First-principles data

At the r2SCAN level, Sr3PaO6 (space group R-3) shows a net magnetic moment μ of 0.1 Bohr magnetons per atom.

According to r2SCAN+U, Li3Sr2MoO6 (space group C2/m) has a net magnetic moment μ of 0.0 Bohr magnetons per atom.

According to r2SCAN, rhombohedral Na4Pu3SbS8 (space group R-3m, No. 166) has a net magnetic moment μ of 0.9 Bohr magnetons per atom.

According to r2SCAN+U, NaMnPO4 (space group Cmcm) has a net magnetic moment μ of 0.0 Bohr magnetons per atom.

According to r2SCAN, orthorhombic Y2ScIn2 (space group Immm, No. 71) has a net magnetic moment μ of 0.2 Bohr magnetons per atom.

According to r2SCAN+rVV10, K3AgMg2Cl9 (space group C2/m) has a net magnetic moment μ of 0.0 Bohr magnetons per atom.

At the r2SCAN+U level, tetragonal CuCrSbO6 (space group P42nm, No. 102) shows a net magnetic moment μ of 0.0 Bohr magnetons per atom.

At the r2SCAN+rVV10 level, monoclinic PdV2Se2S4 (space group C2/m, No. 12) shows a net magnetic moment μ of 0.0 Bohr magnetons per atom.

At the r2SCAN level, hexagonal CoIr5 (space group P-62m, No. 189) shows a net magnetic moment μ of 0.0 Bohr magnetons per atom.

At the r2SCAN+U level, orthorhombic MgMnO4 (space group C2221, No. 20) shows a net magnetic moment μ of 0.2 Bohr magnetons per atom.

At the r2SCAN level, orthorhombic CrFeCoGe (space group Imm2, No. 44) shows a net magnetic moment μ of 0.0 Bohr magnetons per atom. When CrFeCoGe (F-43m) is measured, the saturation moment per atom is 0.75 μB (polycrystal, 5 K, M(H) in a PPMS).

According to r2SCAN, rhombohedral Cs2Zn3PuF12 (space group R-3m, No. 166) has a net magnetic moment μ of 0.2 Bohr magnetons per atom.